Calculated properties

Ta2Se in P4/nmm / r²SCAN+D3(BJ) / a-axis lattice constant: 3.367 angstrom / lattice parameter c: 9.910 angstrom; vs experiment: a = 3.375, c = 9.832 Å (diffraction)
KInTe$_2$ in I4/mcm, no. 140, Zn$_\text{In}$, substituted fraction x = 1/8 / DFT-PBEsol / a-axis lattice constant: 8.481 angstrom / lattice parameter c: 7.286 angstrom / average of the 4 shortest interatomic distances from the doping site: 2.692 angstrom / volumetric strain based on volume per atom: -1.484 %